{"compound": "PrAlO3", "space_group": "R-3c", "system": "(11-20) surface, 5.3 Å film", "method": "PBEsol", "E_vac − E_CBM [eV]": 3.36}
{"compound": "TiMnGaC", "space_group": "P-6m2, hexagonal", "system": "C-site B (B_C), 1 in 8", "method": "r2SCAN+rVV10", "N(E) within ~0.4 eV of EF [states/eV per atom]": 0.536, "spin polarization near EF [%]": 3.45, "total magnetic moment per cell [μ_B]": 16.3, "largest atomic spin magnetic moment [μ_B]": 2.285}
{"compound": "Ta2Rh3", "space_group": "Fdd2", "method": "HSE12s", "N(E) within ~0.2 eV of EF [states/eV per atom]": 0.501}
{"compound": "AuSbS2", "space_group": "P-1", "system": "(100) surface, 10.7 Å film", "method": "r²SCAN", "IP [eV]": 5.89}
{"compound": "Ni2Au3CuSn6(11-20) surface", "space_group": "P-31m, trigonal", "system": "10.7 Å film", "method": "vdW-DF-cx", "workfunction [eV]": 4.47}
{"compound": "HfVO4(001) surface", "space_group": "P21/c, monoclinic", "system": "14.6 Å film", "method": "r²SCAN", "largest atomic spin magnetic moment [μ_B]": 1.536}
{"compound": "SrCu3", "system": "(11-20)-oriented film, about 10 Å thick, with Ag for the outermost Cu", "method": "HSE06", "remark": "doubtful", "N(E) within ~0.2 eV of EF [states/eV per atom]": 0.365}
{"compound": "ordered GeS0.25Se0.75", "space_group": "P21/m, monoclinic", "system": "2D sheet, 1 layer", "method": "rVV10", "theoretical smallest direct gap [eV]": 1.328}
{"compound": "Pt5NiAl9", "space_group": "P3m1", "method": "PBEsol", "N(E) within ~0.4 eV of EF [states/eV per atom]": 0.205}
{"compound": "InAl2As3", "space_group": "Pmn21, orthorhombic", "system": "In-site Pb (Pb_In), 1 in 4", "method": "HSE06", "theoretical widest DOS gap near the Fermi level EF [eV]": 0.565, "theoretical E_LUMO − E_HOMO [eV]": 0.000}
{"compound": "LuAgTe2", "space_group": "P-3m1, trigonal", "method": "r2SCAN+SOC", "theoretical VBM–CBM gap [eV]": 0.71}
{"compound": "LaY5C3Se3", "space_group": "Cm, monoclinic", "method": "LDA", "N(E) within ~0.4 eV of EF [states/eV per atom]": 0.216}
{"compound": "Nb3PdS6", "space_group": "R-3, rhombohedral", "method": "PBEsol", "E_form [eV atom⁻¹]": -1.01}
{"compound": "InAs", "system": "As-site P (P_As), 1 in 16", "method": "PBEsol", "ΔE_sub [eV]": 0.02}
{"compound": "fischesserite (Ag3AuSe2)", "method": "WC", "remark": "doubtful: it includes the strain energy of another functional's geometry", "E_form [eV atom⁻¹]": 0.02, "measured": "formation enthalpy -77.17 kJ/mol (powder, 298.15 K, EMF of solid-state galvanic cells)"}
{"compound": "Mn2PtCu", "space_group": "F222", "method": "vdW-DF", "remark": "not the ground state", "N(E) within ~0.4 eV of EF [states/eV per atom]": 0.677, "spin polarization near EF [%]": -28.75, "largest atomic spin magnetic moment [μ_B]": 3.687}
{"compound": "Mg3MoN4", "space_group": "Pmn21", "system": "Ga substituting for Mg (site 1 of 2), 1 in 12", "method": "optB88-vdW", "remark": "doubtful: it includes the strain energy of another functional's geometry", "ΔE_sub [eV]": 2.61}
{"compound": "Ag5Al3(100) surface", "space_group": "C2/m, monoclinic", "system": "4.6 Å film", "method": "PBEsol", "surface energy γ [J/m^2]": 1.05}
{"compound": "Ta4CoIr5Al6", "space_group": "I-42m, tetragonal", "method": "PBEsol+DMFT", "max. long-lived d moment (PM state) [μ_B]": 0.490, "highest instantaneous on-site magnetic moment of the d electrons [μ_B]": 1.514, "QP mass enhancement": 1.148}
{"compound": "Ti3Rh(001) surface", "space_group": "Cmcm, orthorhombic", "system": "4.4 Å film", "method": "HSE06", "workfunction [eV]": 4.02}
{"compound": "In2PbBr6", "space_group": "R3", "system": "Zn substituting for In (site 1 of 2), 1 in 8", "method": "HSE06", "theoretical widest DOS gap near the Fermi level EF [eV]": 2.320, "theoretical E_LUMO − E_HOMO [eV]": 0.000, "total magnetic moment per cell [μ_B]": 1, "largest atomic spin magnetic moment [μ_B]": 0.134}
{"compound": "Sc4FeAl3", "space_group": "P4/mmm", "method": "r²SCAN", "N(E) within ~0.2 eV of EF [states/eV per atom]": 0.305}
{"compound": "CoPtNi3Al3", "space_group": "Pm, monoclinic", "system": "neutral vacancy on the Al sublattice (V_Al) (site 1 of 3), 24-atom cell", "method": "MS0", "N(E) within ~0.4 eV of EF [states/eV per atom]": 0.661}
{"compound": "PdNiAu6(100) surface", "space_group": "I4/mmm, tetragonal", "system": "6.0 Å film", "method": "r²SCAN", "remark": "doubtful", "surface energy γ [J/m^2]": 1.22}
{"compound": "NaLiRu2O6", "space_group": "C2, monoclinic", "method": "N12", "remark": "doubtful: the cell and its end members may not have kept one structure", "mixing enthalpy with respect to C2/m LiRuO3 and C2/m NaRuO3 [meV per atom]": 20.94}
{"compound": "VGaO2(11-20) surface", "space_group": "R-3m, rhombohedral", "system": "5.5 Å film", "method": "r2SCAN+rVV10", "N(E) within ~0.2 eV of EF [states/eV per atom]": 0.261}
{"compound": "In2Al2SSe3", "space_group": "Pm, monoclinic", "method": "LDA", "hole effective mass (harmonic mean over directions) [mₑ]": 0.334}
{"compound": "NpP", "space_group": "Pm-3m, cubic", "method": "r²SCAN", "remark": "doubtful", "elastic stiffness constant C11 [GPa]": 132.7, "elastic stiffness constant C12 [GPa]": 51.58, "elastic stiffness constant C44 [GPa]": -25.30}
{"compound": "TiZn3", "space_group": "P63/mmc", "system": "(0001) surface, 6.4 Å film", "method": "PBEsol", "surface energy γ [J/m^2]": 1.64}
{"compound": "VAu6Cu", "space_group": "Pmmm", "system": "Pt substituting for Cu, 1 in 4", "method": "HSE12", "N(E) within ~0.4 eV of EF [states/eV per atom]": 0.294, "total magnetic moment per cell [μ_B]": 0.000, "largest atomic spin magnetic moment [μ_B]": 2.643}
{"compound": "ZrTiAg", "system": "(101)-oriented film, about 10 Å thick", "method": "PBEsol", "workfunction [eV]": 3.87}
{"compound": "BaPt2GeBi(010) surface", "space_group": "P21/m, monoclinic", "system": "4.7 Å film", "method": "r²SCAN", "surface energy γ [J/m^2]": 0.59}